Computed values

## monoclinic Mg2ZnHgSSe3 (No. 6)
PBE0-1/3 results
theoretical energy gap: 3.08 eV

## cubic ZnO2, (001) facet, film 7.3 angstroms in thickness
DFT-HSE06 results
theoretical energy gap: 3.81 eV
observed: ZnO2 (Pa-3): band gap 4.5 eV (nanostructure, optical measurement)

## cubic NiSbTe (No. 198), (001) facet, film 6.3 angstroms in thickness
DFT-HSE06 results
theoretical energy gap: 0.00 eV

## trigonal Ru5RhPt2 (No. 156), (11-20) facet, film 5.4 angstroms in thickness
DFT (LDA) results
theoretical energy gap: 0.00 eV

## Fe3Ir8, film, in (100) orientation,, approx. thickness: 8 Å, orientation: {510} (parent cubic basis), substitution: Co for outermost Ir
DFT-r2SCAN results
theoretical energy gap: 0.00 eV

## CdTe (Pmmn)
N12 results
theoretical energy gap: 0.72 eV
observed: CdTe (F-43m): band gap 1.51 eV (single crystal, 300 K, optical absorption)

## GaAlAsSb (R3m)
DFT-PBEsol results
theoretical energy gap: 0.00 eV

## orthorhombic SrMgAgAl2 (No. 44)
r²SCAN+D3(BJ)-ATM results
theoretical energy gap: 0.00 eV

## monoclinic Sr2Pd2Zn3 (No. 12)
DFT-HSE06 results
theoretical energy gap: 0.00 eV

## ScInS2, film, in (11-20) orientation,, with a thickness of about 7 Å, orientation given in the ordered crystal's own axes
DFT-HSE06 results
theoretical energy gap: 1.41 eV

## orthorhombic CaAg2GeF8 (No. 65), (010) facet, film 11.4 angstroms in thickness
PBEsol+D3 results
theoretical energy gap: 1.83 eV

## tetragonal CaFAt (No. 129), 2D sheet, 3L
HSE06+D3 results
theoretical energy gap: 3.97 eV

## SrLaTi2O6 (P4/mmm)
DFT-PBEsol results
theoretical energy gap: 0.00 eV

## hexagonal CaHg2 (No. 191), (11-20) facet, film 9.8 angstroms in thickness
DFT-HSE06 results
theoretical energy gap: 0.00 eV

## Ca2GeS4 (Fddd), (010) surface, 12.1 Å film
HISS+SOC results
theoretical energy gap: 3.78 eV

## BaMgZn2Ga2 (P-3m1), (11-20) surface, 6.6 Å film
rev-vdW-DF2 results
theoretical energy gap: 0.00 eV

## KRh2As2 (I4/mmm), (100) surface, 7.9 Å film
DFT-HSE06 results
theoretical energy gap: 0.00 eV

## Tl2Cu2ZrS4 (C2/m), (010) surface, 3.7 Å film
DFT-HSE06 results
theoretical energy gap: 1.75 eV

## CoNi2Cu2 (P-3m1), (0001) surface, 10.2 Å film
DFT-HSE06 results
theoretical energy gap: 0.00 eV

## tetragonal TiRu3Al2 (No. 123), (110) facet, film 8.5 angstroms in thickness
DFT-r2SCAN results
theoretical energy gap: 0.00 eV

## monoclinic FrVTe2 (No. 15), (001) facet, film 8.5 angstroms in thickness
HISS results
theoretical energy gap: 1.61 eV

## HfCo4Ge6 (I-42m), (001) surface, 4.3 Å film
DFT-HSE06 results
theoretical energy gap: 0.00 eV

## rhombohedral Sr2Ca2Zn3 (No. 166)
DFT-HSE06 results
theoretical energy gap: 0.00 eV

## monoclinic BaCuBSe3 (No. 12), (100) facet, film 5.1 angstroms in thickness
DFT-HSE06 results
theoretical energy gap: 1.88 eV